Task: estimate the r²SCAN result for Y2ScAl6 (P6/mmm).
Answer: electronic density of states near the Fermi level (within about 0.2 eV) 0.347 states/eV per atom

Q: What does PET-OMat-S (machine-learned potential) give for tetragonal Fe5 Ni1 (P4/mmm) (remark: not the ground state)?
A: The heat of formation is 0.05 eV/atom.

Q: What does PBEsol+SOC give for tetragonal Sb1 Te1 (I4/mmm)?
A: The electronic density of states near the Fermi level (within about 0.2 eV) is 0.422 states/eV per atom and the mean Fermi velocity ⟨v$_F$⟩ is 10.50 10⁵ m/s.

Task: estimate the GGA-PBEsol result for orthorhombic C1 N3 Zr4 (Amm2) (lattice parameters set to Nb$_4$CN$_3$ values).
Answer: electrical resistivity at 300 K 34.3 μΩ·cm

Q: What does rSCAN give for hexagonal Al$_2$O$_3$ (aluminium oxide) (P6$_3$/mmc) (external pressure of 12 GPa)?
A: The average volume per atom is 8.6 Å^3/atom.
In experiments on Al2O3 (R-3c) at ambient pressure, the volume is 8.47 Å³/atom (diffraction).

Q: What does HISS+SOC give for In3Au6Bi2Sb (P1) (remark: doubtful: it includes the strain energy of another functional's geometry)?
A: The E$_{mix}$ (ref. InAu$_2$Sb and InAu$_2$Bi, both Pm) is 3.231 meV atom⁻¹.

Task: estimate the r²SCAN result for hexagonal B1 Ba1 F1 O3 Zn1 (P-6) (biaxially strained by +3% in the (11-20) plane).
Answer: unit-cell parameter c 4.423 Å, ρ 4.726 g/cc, nearest-neighbor distance averaged over all atoms 1.785 Å, shortest B–X distance (X in the first shell) 1.378 Å, longest center-to-vertex distance in the B coordination polyhedron 1.381 Å and lattice strain perpendicular to the (11-20) planes -2.493 %
Experiment gives unstrained B1 Ba1 F1 O3 Zn1 (P-6) a = 5.066, c = 4.28 Å (diffraction).

Q: What does HSE06 give for cubic Au1 Ca2 Pt1 (Fm-3m)?
A: The average volume per atom is 22.8 Å^3/atom.

Task: estimate the LDA result for RaInO6I (P312).
Answer: static ε$_r$ 9.5

Q: What does BEEF-vdW give for HfZrTiTeO5 (P1)?
A: The average volume per atom is 18.7 Å^3/atom.

Task: estimate the WC result for tetragonal Ga1 Hf2 Sb3 (P-4m2) (external pressure of 4.5 GPa).
Answer: average volume per atom 20.8 Å^3/atom

Q: What does LDA give for cubic Ge2 Ir1 (Fm-3m) (lattice parameters set to IrSn$_2$ values)?
A: The electronic density of states near the Fermi level (within about 0.2 eV) is 0.501 states/eV per atom and the mean Fermi velocity ⟨v$_F$⟩ is 6.351 10⁵ m/s.